{"formula": "dhcp Al", "sg": "P63/mmc", "xc": "GGA-PBEsol", "V/N [Å^3/atom]": 16.3, "measured": "Al (Fm-3m): volume 16.60 Å³/atom (diffraction)"}
{"formula": "ordered CoPdGe0.5Si1.5", "sg": "Pm, monoclinic", "xc": "GGA-PBEsol", "mass density [g/cm^3]": 7.663, "average distance from each atom to its closest neighbor [Å]": 2.311, "unit-cell parameter a [Å]": 5.363, "b-axis length [Å]": 3.249, "c lattice constant [Å]": 6.064, "conventional unit cell angle β [deg]": 90.38}
{"formula": "InGaAl2O6", "sg": "R3", "case": "-1% biaxial strain in the (10-10) plane", "xc": "GGA-PBE", "V/N [Å^3/atom]": 10.0}
{"formula": "Ni2TbDySb2", "sg": "P6_3/mmc, hexagonal", "xc": "GGA-PBE", "V/N [Å^3/atom]": 21.1}
{"formula": "CoIr7Ti4", "sg": "C2/m, monoclinic", "xc": "r²SCAN", "V/N [Å^3/atom]": 15.3}
{"formula": "Ta7ZrSi8", "sg": "Amm2, orthorhombic", "xc": "GGA-PBEsol", "V/N [Å^3/atom]": 15.9}
{"formula": "TaNb3C2N2", "sg": "Cm", "case": "-1% uniaxial strain along [010]", "xc": "GGA-PBE", "average DOS within approximately ±0.2 eV of the Fermi level [states/eV per atom]": 0.420}
{"formula": "Zn3Pb2P2O2", "sg": "I4/mmm, tetragonal", "case": "uniaxial [100] strain of -1.2%", "xc": "PBE+D3(BJ)", "energy relative to the unstrained structure [meV/atom]": 0.897, "uniaxial stress σ (positive in tension) [GPa]": -1.451}